| compound | space group | case | theory | theoretical min. direct gap [eV] | observed |
|---|---|---|---|---|---|
| monoclinic Al2AsGa2P2Sb | Cm, #8 | -1% biaxial strain in the (100) plane | PBEsol | 0.554 | - |
| monoclinic ordered Ge0.125Si0.875 | Pm, #6 | +2.4% uniaxial strain along [001] | B3PW91 | 1.639 | - |
| orthorhombic BaHf2O6Pb | Pmm2, #25 | - | HSE06@PBE | 5.072 | - |
| ordered Cd0.5Zn0.5Cl2 | - | atomically thin sheet, on the lattice of MgZnCl4 | HSE06 | 5.776 | - |
| tetragonal ordered Hg0.25Zn0.75S | P-4m2, #115 | -1.2% biaxial strain in the (001) plane | HSE06@PBE | 2.257 | - |
| orthorhombic Ge2O6Sn | C222, #21 | - | HSE03 | 4.118 | - |
| monoclinic ordered Sn0.75Ge0.25O | Cm, #8 | +2% uniaxial strain along [001], other dimensions held | HSE06@PBE | 2.376 | - |
| WO3 | P4/nmm | - | HSE06 | 1.702 | WO3 (P21/c): smallest direct gap = 3.5 eV (direct optical gap, photoelectrochemical) |
| monoclinic PtS5SeSn2 | Cm, #8 | - | PBE | 1.145 | - |
| 4H-C | - | - | PBEsol | 5.262 | C (diamond): smallest direct gap = 7.3 eV (E0' transition) |
| cubic Br6K2Se | Fm-3m, #225 | +2.25% biaxial strain in the (001) plane | r²SCAN | 2.172 | - |
| anatase-type ZrO2 | I41/amd | - | SCAN | 4.699 | ZrO2 (monoclinic, P21/c): smallest direct gap = 5.3 eV (electron energy loss spectroscopy) |
| BaPbZr2O6 | P4/mmm | - | revPBE | 3.429 | - |
| cubic MgO6Pb2Te | - | - | r²SCAN | 3.446 | - |
| cubic BP | F-43m, #216 | on the lattice of BAs | r2SCAN+D3(BJ)-ATM | 3.419 | BP (F-43m): smallest direct gap = 4.25 eV (film, photo- and electroreflectance) |
| NaH | Fm-3m | -0.75% biaxial strain in the (001) plane | PBEsol | 4.535 | - |
| LiMgAlF6 | P-31c | - | r2SCAN+D4 | 8.537 | - |
| orthorhombic Mg2Pb3S4Se | Imm2, #44 | - | HSE06@PBE | 1.553 | - |
| tetragonal CuNaO | I4/mmm, #139 | - | HSE06+D3(BJ) | 2.767 | - |
| hexagonal AuCNS | P63mc, #186 | - | LDA | 0.894 | - |
| PbTiO3 | R3m | - | LAK | 3.027 | - |
| rhombohedral ordered Ge0.75Si0.25O2 | R-3, #148 | +1.6% uniaxial strain along [1-100] | GW (G0W0@PBE) | 2.942 | - |
| ordered MoSe0.5S1.5 | - | atomically thin sheet | PBEsol | 1.593 | - |
| rhombohedral As2PbSn | R3m, #160 | - | r²SCAN | 0.543 | - |
| GeBiSbTe4 | - | sheet, +4% uniaxial strain in its plane, at right angles to a shortest lattice vector | HSE06@PBE | 1.069 | - |
| ReNCl4 | I4 | +2.4% uniaxial strain along [001] | HSE06@PBE | 2.306 | - |
| Ca3Ti2SnO9 | Pm | on the lattice of Pb3Ti2SnO9 | PBE0 | 5.358 | - |
| trigonal Al2As3In | P3m1, #156 | -3% biaxial strain in the (0001) plane, other dimensions held | AM05 | 0.949 | - |
| Y2ScIn3N6 | C2 | +0.8% uniaxial strain along [001] | HSEsol | 2.296 | - |
| tetragonal Na3O8Ta | I-42m, #121 | - | mBJ | 5.649 | - |
| defect chalcopyrite CdGa2Se4 | - | -3% biaxial strain in the (001) plane | HSE06@PBE | 2.235 | unstrained CdGa2Se4 (I-4): smallest direct gap = 2.41 eV (optical absorption) |
| hexagonal BN | P-6m2, #187 | -3% biaxial strain in the (0001) plane | HSE06@PBE | 6.053 | BN (hexagonal (h-BN), P63/mmc): smallest direct gap = 6.4 eV (film, 300 K, photocurrent spectroscopy) |